First-principles data

C₃H₃BrN₂O₃ (space group P2₁/m) was studied in HSE12+SOC, where its calculated energy gap equals 4.55 eV. 1T-TiS₂ (space group P3̄m1) (-1% strain applied along the [0001] axis) was studied in HSE06+D3(BJ), where its calculated minimum direct band gap equals 1.158 eV. CrPd₉Ag₂ (space group P4/mmm) (AFM stacking of FM (110) layers) was studied in r2SCAN meta-GGA (remark: doubtful), where its magnetic moment per atom equals 0.00 μB per atom. Sr2AgCuS2F2 (space group P-4m2) was studied in B1WC, where its lowest photon energy hν with α ≥ 10 μm⁻¹ equals 4.016 eV, its reflectance at 589 nm equals 15.55 %, its index of refraction at 589 nm equals 2.302, its 589 nm extinction coefficient equals 0.000, its index of refraction at 193 nm equals 2.451 and its 193 nm extinction coefficient equals 1.488. ordered K₂Au₂Sn₀.₅Si₀.₅ (space group C2) was studied in r2SCAN meta-GGA, where its DOS within ~0.2 eV of EF equals 0.228 states/eV per atom. In₂Al₅P₅Sb₂ (space group R3m) (+1.5% strain applied along the [112̄0] axis) was studied in HSE06 hybrid DFT, where its V/N equals 24.5 A^3/atom. Within r2SCAN meta-GGA, MnFe₂Ga₃ (space group Cmmm) is found to have a DOS within ~0.2 eV of EF of 0.603 states/eV per atom, a spin polarization around the Fermi energy of -36.81 % and a largest single-site spin moment (m_max) of 3.147 μB. Ti4SnC2Se (space group P-6m2) was studied in LDA (VWN), where its DOS within ~0.2 eV of EF equals 0.459 states/eV per atom. ZrCo₅ (space group F4̄3m) was studied in HSEsol, where its calculated energy gap equals 0.00 eV. Within WC, RbAsH4 (space group C2) (remark: doubtful: it includes the strain energy of another functional's geometry) is found to have a heat of formation of 0.04 eV per atom. Ga₂Si₄O₁₁ (space group P1̄) (lattice parameters set to Al₂Si₄O₁₁ values) was studied in HSE06+D3, where its ⟨dNN⟩ equals 1.630 Å and its avg. NN distance at the Ga site (5 neighbors) equals 1.881 Å. ordered V₂In₀.₅Al₀.₅C (space group P6̄m2) was studied in r2SCAN meta-GGA, where its cell length a equals 2.951 Å, its cell length c equals 13.33 Å, its density equals 6.107 g/cm^3 and its ⟨dNN⟩ equals 2.219 Å. CsMnVF₆ (space group P312) was studied in EV93, where its magnetic moment per atom equals 0.78 μB per atom. Within optB88-vdW, Ti2GaN (space group R-3m) is found to have a calculated energy gap of 0.00 eV. HfTiRhCu3 (space group P4mm) was studied in SevenNet-l3i5 (machine-learned potential), where its bulk elastic modulus equals 138 GPa. Within GGA-PBEsol, YCuGeS3 (space group P21/m) (remark: doubtful) is found to have a mean high-frequency relative permittivity of 9.358 and an isotropically averaged refractive index n(λ → ∞) of 3.059. ordered Hf₀.₅Zr₀.₅Se₁.₇₅Te₀.₂₅ (space group Cm) (+1% strain applied along the [001] axis) was studied in HSE06+D3(BJ), where its calculated energy gap equals 0.38 eV. Sn₃Zr₂SSe₉ (space group P3m1) (uniaxially strained by +3% along [112̄0], zero transverse strain) was studied in rev-vdW-DF2 (remark: doubtful: the gap is so narrow that the bands may be inverted), where its CBM effective mass equals 0.47 m_e. Within r²SCAN+D3(BJ), C₄H₃N₃ (space group Pc) is found to have a cell length a of 5.637 Å, a cell length c of 10.16 Å, a density of 1.490 g/cm^3, a ⟨dNN⟩ of 1.138 Å, a β (conventional cell) of 97.41 ° and a minimum distance from C to its nearest neighbors of 1.077 Å. Experimentally, C4H3N3 (Pc) has a = 5.723, b = 3.696, c = 10.244 Å (158 K, on the paper's own axes). tetragonal MoGe₂ (+1.2% isotropic strain within the (100) plane) was studied in GGA-PBEsol, where its DOS within ~0.2 eV of EF equals 0.268 states/eV per atom, its Fermi-surface average of vF equals 3.971 10⁵ m/s, its E_strain equals 4.549 meV per atom and its half-trace of the in-plane stress tensor (compression negative) equals 4.183 GPa. Within r2SCAN meta-GGA, Ga₂BN₃ (space group Imm2) (at 7.5 gigapascals) is found to have a CBM effective mass of 0.30 m_e. Ti₅In₂N₃ (space group R3̄m) was studied in PET-OMat-S (machine-learned potential), where its GH equals 90.09 GPa, its VRH-averaged elastic modulus E equals 223.9 GPa, its C11 equals 261.4 GPa, its C12 equals 69.36 GPa, its C13 equals 100.0 GPa and its C33 equals 244.5 GPa. Within r2SCAN meta-GGA, ordered NaAl₀.₅Ga₀.₅Te₂ (space group Pc) is found to have a directional harmonic mean hole mass ⟨1/mh*⟩⁻¹ of 0.477 m_e. FeCo2Ni9 (space group P4/mmm) (at 2 GPa) was studied in GGA-PBEsol, where its cell length a equals 3.459 Å, its cell length c equals 10.38 Å, its density equals 9.385 g/cm^3, its ⟨dNN⟩ equals 2.441 Å, its minimum distance from Co to its nearest neighbors equals 2.436 Å and its maximum first-shell Co–neighbour separation r_max equals 2.449 Å.